Computed values

PET-OMat-S (machine-learned potential) run on ε-TaN (P-62m, No. 189), biaxially strained by +0.8% in the (0001) plane finished: mean atomic volume = 11.7 A^3/atom; vs experiment: unstrained TaN (P-62m): volume 11.34 Å³/atom (diffraction)